Computed values

Task: estimate the CHGNet 0.3.0 (machine-learned potential) result for Al1 Ga2 O6 Sc1 (R3, No. 146) ((0001) plane strained biaxially by -1%).
Answer: V/N 10.0 Å^3/atom

Task: estimate the PBE result for Li2 O1 (Pn-3m, No. 224).
Answer: V/N 12.5 Å^3/atom
In the lab, Li2 O1 (Fm-3m) shows a volume of 8.26 Å³/atom (diffraction).

Task: estimate the GLLB-SC result for Br1 Cs1 F2 Tl1 (Imm2, No. 44) (+1% uniaxial deformation along [001]).
Answer: calculated band-gap energy 3.70 eV

Task: estimate the HSE06 result for Ge1 Si2 Sn1 (P-4m2, No. 115).
Answer: calculated minimum direct band gap 0.816 eV

Task: estimate the PBEsol result for Al3 As3 Ga1 P1 (R3m, No. 160).
Answer: bulk modulus B_0 75 GPa

Q: What does PBE give for a 2D sheet of S4 Sn1 Ta1 (biaxial in-plane strain ε = +2%)?
A: The calculated band-gap energy is 0.00 eV.

Task: estimate the PBEsol result for Ba2 O6 Pb1 Ru1 (P4/mmm, No. 123) (remark: doubtful).
Answer: D(E) averaged from about 0.2 eV below to about 0.2 eV above E_F 0.210 states/eV per atom and spin polarisation near the Fermi level -38.03 %

Q: What does PBE give for La2MoSbSe2 (P-4m2) (at 1 GPa)?
A: The volumetric change is -1.492 %.